Calculations on Ca<sub>3</sub>Sr<sub>3</sub>As<sub>4</sub>P<sub>2</sub> (space group No. 189) with HSE yield a calculated largest E<sub>g</sub> near the Fermi energy of 0.747 eV and a calculated E<sub>LUMO</sub> − E<sub>HOMO</sub> of 0.747 eV.
Calculations on a neutral Ca-on-Mg antisite in Ca4Mg3H14 (space group P-62m) (63-atom cell) with DFT-LDA yield a calculated largest E<sub>g</sub> near the Fermi energy of 2.659 eV and a calculated E<sub>LUMO</sub> − E<sub>HOMO</sub> of 2.659 eV.
When undoped NbYO4 (C2/c) is measured, the optical gap is 4.4 eV (luminescence excitation spectrum). With r²SCAN, we obtain for niobium-site sodium in fergusonite NbYO<sub>4</sub> (1 out of 4) (remark: doubtful) a calculated largest E<sub>g</sub> near the Fermi energy of 2.315 eV.
Measurements on undoped InSe (P-6m2) find a band gap of 1.31 eV (4 K, near-band-edge photoluminescence peak). With DD-PBE0, we obtain for indium-site manganese (site 1 of 2) in epsilon-InSe (1 out of 16) a calculated largest E<sub>g</sub> near the Fermi energy of 0.409 eV, a calculated E<sub>LUMO</sub> − E<sub>HOMO</sub> of 0.290 eV, a total spin magnetic moment of the cell of 4 Bohr magnetons and a largest atomic spin magnetic moment of 4.218 Bohr magnetons.
With r2SCANh, we obtain for Sb substituting for Te in CuAlSTe (space group Cc) (1 in 8) a calculated largest E<sub>g</sub> near the Fermi energy of 1.577 eV, a calculated E<sub>LUMO</sub> − E<sub>HOMO</sub> of 0.698 eV, a total spin magnetic moment of the cell of 1 Bohr magnetons and a largest atomic spin magnetic moment of 0.215 Bohr magnetons.
Calculations on a neutral indium monovacancy (site 1 of 2) in Ga<sub>5</sub>In<sub>3</sub>As<sub>8</sub> (space group No. 42) (calculated in a cell of 32 atoms) with HSE yield a calculated largest E<sub>g</sub> near the Fermi energy of 0.554 eV and a calculated E<sub>LUMO</sub> − E<sub>HOMO</sub> of 0.000 eV.
Calculations on a neutral oxygen monovacancy (site 1 of 6) in VNbTa<sub>2</sub>O<sub>10</sub> (space group No. 38) (calculated in a cell of 28 atoms) with OFR2 (remark: doubtful) yield a calculated largest E<sub>g</sub> near the Fermi energy of 1.702 eV.
Measurements on undoped Li2TiTeO6 (Pnn2) find a band gap of 3.67 eV. Calculations on Cd substituting for Li (3-fold site) in Li2TiTeO6 (space group R3) (1 in 8) with GGA-PBEsol yield a calculated largest E<sub>g</sub> near the Fermi energy of 2.212 eV and a calculated E<sub>LUMO</sub> − E<sub>HOMO</sub> of 0.000 eV.
Calculations on a neutral tin self-interstitial in SnZnKCs (space group No. 11) (calculated in a cell of 32 atoms) with HISS yield a calculated largest E<sub>g</sub> near the Fermi energy of 0.603 eV and a calculated E<sub>LUMO</sub> − E<sub>HOMO</sub> of 0.603 eV.
With r2SCAN+rVV10, we obtain for aluminum-site sodium in cubic double perovskite NbAlSr<sub>2</sub>O<sub>6</sub> (1 out of 4) a calculated largest E<sub>g</sub> near the Fermi energy of 2.998 eV and a calculated E<sub>LUMO</sub> − E<sub>HOMO</sub> of 0.296 eV.
Experiment gives Ti2Sr3O7 (I4/mmm) a band gap of 3.44 eV (powder, 295 K, diffuse reflectance). With evGW0@PBEsol, we obtain for n = 2 Ruddlesden–Popper Ti<sub>2</sub>Sr<sub>3</sub>O<sub>7</sub> a calculated largest E<sub>g</sub> near the Fermi energy of 3.949 eV and a calculated E<sub>LUMO</sub> − E<sub>HOMO</sub> of 3.949 eV.
Calculations on Pb substituting for In in In2Ga2PAs3 (space group Amm2) (1 in 8) with HSE yield a calculated largest E<sub>g</sub> near the Fermi energy of 0.381 eV and a calculated E<sub>LUMO</sub> − E<sub>HOMO</sub> of 0.000 eV.